DFT results

At the PBEsol level, the Hf-Au-Zn compound HfAu2Zn in No. 123 shows an atomic volume of 17.0 Å³/atom. At the BEEF-vdW level, LiPdH (lithium palladium hydride) in No. 123 shows an E_form of -0.33 eV atom⁻¹. According to HSE06, ordered PdAl0.5Ga0.5Te4 in No. 2 has an electronic DOS in a window of about ±0.4 eV centered on the Fermi energy of 0.354 states/eV per atom. According to r²SCAN, ordered Cd0.25Hg0.25Zn0.5S in No. 156 (remark: doubtful) has a κ_L,c(300 K) of 1.116 W/(m K). At the EAM (force field) level, Au in Fm-3m (-0.75% uniaxial strain along [111]) shows an atomic volume of 16.9 Å³/atom. Experimentally, unstrained Au (Fm-3m) has a volume of 16.88 Å³/atom (293 K, diffraction). At the HSE06 level, ordered KAuI1.5Cl0.5 in No. 8 (remark: doubtful: it includes the strain energy of another functional's geometry) shows a mixing energy relative to KAuCl2 and KAuI2 in the R-3m structure of 6.454 meV/atom. According to MACE-MPA-0+D3(BJ) (machine-learned potential), ordered Mg0.5Cd0.25Zn0.25Te in No. 8 has a bulk modulus B_0 of 42 GPa. According to r²SCAN, the Ti-W-Pd compound Ti3WPd2 in No. 65 (pressurized to 3 GPa) has a unit cell dimension a of 4.400 angstrom, a lattice parameter b of 13.08 angstrom, a cell parameter along the c axis of 3.201 angstrom, a ρ_calc of 9.743 g cm⁻³, a mean distance to the closest neighbouring atom of 2.682 angstrom and a shortest bond length from Pd to its first coordination sphere of 2.724 angstrom. At the LDA level, TaN in P-62m shows an atomic volume of 11.1 Å³/atom. Experiment gives it a volume of 11.34 Å³/atom (diffraction). At the PBEsol level, chalcopyrite ZnGeAs2 in I-42d (remark: without LO-TO splitting) shows a maximum zone-center phonon frequency (no LO-TO splitting) of 268 cm-1. Measurements on it find a highest zone-centre phonon of 276 cm⁻¹ (room-temperature micro-Raman). According to HSE06, LiCd2InTe4 in I-42m has a unit cell dimension a of 6.523 angstrom, a cell parameter along the c axis of 12.88 angstrom, a ρ_calc of 5.194 g cm⁻³, a mean distance to the closest neighbouring atom of 2.789 angstrom and an average nearest-neighbor distance around Te (CN = 4) of 2.813 angstrom. At the LDA level, BaMgO2 in P3121 shows an average electronic part of the relative permittivity of 3.668, a direction-averaged n(0) of 1.915 and an optical anisotropy Δn (n_e − n_o) of 0.025. At the HSE06 level, TaTiMo2Si4 (tantalum titanium molybdenum silicide) in No. 6 shows an electronic DOS in a window of about ±0.2 eV centered on the Fermi energy of 0.335 states/eV per atom. At the r2SCAN+rVV10 level, LaAgMoWO8 in No. 82 shows an atomic volume of 13.7 Å³/atom. At the PBEsol level, the Pd-Cu-Ga compound PdCuGa2 in No. 225 shows an E_form of -0.31 eV atom⁻¹. At the HSE06 level, CaRuO4 in I41/a shows a frequency of the lowest Γ-point optical mode (negative values denote imaginary frequencies) of 89.93 cm-1. At the HSE06 level, BaHfBi2 in R-3m (+1% biaxial strain in the (0001) plane) shows a frequency of the lowest Γ-point optical mode (negative values denote imaginary frequencies) of 69.88 cm-1. According to r2SCAN+rVV10, InGeTe in No. 166 has a frequency of the lowest Γ-point optical mode (negative values denote imaginary frequencies) of 32.96 cm-1. According to r²SCAN, Y2BiO2 (yttrium bismuth oxide) in No. 139 has a unit cell dimension a of 3.868 angstrom, a cell parameter along the c axis of 13.49 angstrom, a ρ_calc of 6.892 g cm⁻³, a mean distance to the closest neighbouring atom of 2.491 angstrom and an average nearest-neighbor distance around Bi (CN = 20) of 3.751 angstrom. In experiments on it, a = 3.873, c = 13.264 Å (ThCr2Si2 type, polycrystal, nominal O content x = 1.6, excess interstitial O, powder XRD Rietveld). At the HSEsol level, ZrSHCl in No. 160 shows a theoretical E_gap of 2.93 eV. According to PBEsol, Sc2InN (scandium indium nitride) in No. 12 has a theoretical E_gap of 0.00 eV. According to r²SCAN, Ni2Al2Ge (nickel aluminum germanide) in No. 164 has an E_form of -0.47 eV atom⁻¹. According to HSE12s, ordered Hg0.2Mg0.8S0.2Se0.8 in No. 160 has a theoretical E_gap of 1.79 eV. According to r²SCAN, the Ta-Ni-Sn compound Ta2Ni2Sn in No. 65 has an electronic DOS in a window of about ±0.2 eV centered on the Fermi energy of 0.639 states/eV per atom. According to r2SCANh, B3N2P in No. 119 has a theoretical E_gap of 2.26 eV. According to WC, zirconium germanate in No. 65 ((001) in-plane biaxial strain of -0.75%) has a theoretical smallest valence-to-conduction band gap at the same k-point of 1.402 eV. According to HSE06, w-boron nitride has an atomic volume of 5.8 Å³/atom. In experiments on BN (F-43m), the volume is 5.91 Å³/atom (diffraction). According to DD-r2SCANH, rhombohedral potassium niobate in No. 160 (+3% [11-20] uniaxial strain) has a theoretical E_gap of 4.19 eV. According to r²SCAN, ordered CdS0.6Te0.4 in No. 119 has a harmonic mean of the directional hole effective masses of 0.298 m_e. According to optB88-vdW, ordered Sn0.5Si0.5Pb3 in No. 156 has an E_form of 0.28 eV atom⁻¹. According to LAK, wurtzite indium arsenide has a theoretical smallest valence-to-conduction band gap at the same k-point of 0.258 eV. Experimentally, InAs (wurtzite, P63mc) has a band gap of 0.48 eV (nanostructure, 10 K, polarized photocurrent spectroscopy). According to HSE06, WMo in C2/m has an electronic DOS in a window of about ±0.2 eV centered on the Fermi energy of 0.378 states/eV per atom.